Calculated properties

When Re3As7 (Im-3m) is measured, the formation enthalpy is -95.395 kJ/mol (single crystal, 298.15 K). Calculations on Re3As7 [Im-3m] with GGA-PBEsol yield an energy of formation of -0.12 eV/atom.
Calculations on Ba2MgSi [P4/mmm, no. 123] with r²SCAN yield an energy of formation of -0.32 eV/atom.
With r2SCAN+rVV10, we obtain for Hf2TaRe [Fm-3m, no. 225] an energy of formation of -0.02 eV/atom.
With r²SCAN, we obtain for Ir4CuB2 [Immm, no. 71] an energy of formation of -0.12 eV/atom.
With r²SCAN, we obtain for RhIrAl2 [Fm-3m, no. 225] an energy of formation of -1.11 eV/atom.
With r2SCAN+rVV10, we obtain for SiB3N3H4 [Pmn21] an energy of formation of -0.76 eV/atom.
With r²SCAN, we obtain for Ba2GaGe3 [P-6m2, no. 187] an energy of formation of -0.59 eV/atom.
Calculations on Sn2(BO3)Cl [P321, no. 150] with r²SCAN yield an energy of formation of -1.75 eV/atom.
Experimentally, LiSi (I41/a) has a formation enthalpy of -36.61 kJ/mol (powder, 298 K). Calculations on LiSi (lithium monosilicide) [I4_1/a, no. 88] with r²SCAN yield an energy of formation of -0.21 eV/atom.
With r²SCAN, we obtain for LiTiCu4 [F-43m, no. 216] an energy of formation of 0.01 eV/atom.
With HSE, we obtain for Hg2WTe2O8 [P-1] an energy of formation of -1.14 eV/atom.
Calculations on AcRu2Ge2 [I4/mmm, no. 139] with r²SCAN yield an energy of formation of -0.70 eV/atom.
Calculations on Pd4In3Ga [Im-3m] with GGA-PBEsol yield an energy of formation of -0.52 eV/atom.
With r2SCAN+D4, we obtain for Li5H3(OH)2 [I4/mmm] an energy of formation of -1.04 eV/atom.
Experiment gives LiMnO2 (Pmmn) a formation enthalpy of -839.4 kJ/mol (powder, 300 K). Calculations on layered lithium manganese(III) oxide with r2SCAN+U yield an energy of formation of -2.16 eV/atom.
With r2SCAN+rVV10, we obtain for Li3AuTe2 [R-3c] an energy of formation of -0.84 eV/atom.
Calculations on Ti4RhN2 [I4/mmm, no. 139] with r²SCAN yield an energy of formation of -1.39 eV/atom.
With HSE, we obtain for Na2HgSiTe4 [I-42m, no. 121] an energy of formation of -0.49 eV/atom.
With r2SCAN+rVV10, we obtain for LaSbS [P4/nmm, no. 129] an energy of formation of -1.85 eV/atom.
With r²SCAN, we obtain for NaIOF4 [I4, no. 79] an energy of formation of -1.78 eV/atom.
With r2SCAN+rVV10, we obtain for Nb2Te3 [C2/m, no. 12] an energy of formation of -0.54 eV/atom.
Calculations on BiSbIBr [C2/m, no. 12] with r2SCAN+D4 yield an energy of formation of -0.33 eV/atom.
Calculations on Sr7W4O19 [C2/m, no. 12] with r²SCAN yield an energy of formation of -2.95 eV/atom.
Calculations on PbZn(BO3)2 [R-3] with HSE yield an energy of formation of -1.80 eV/atom.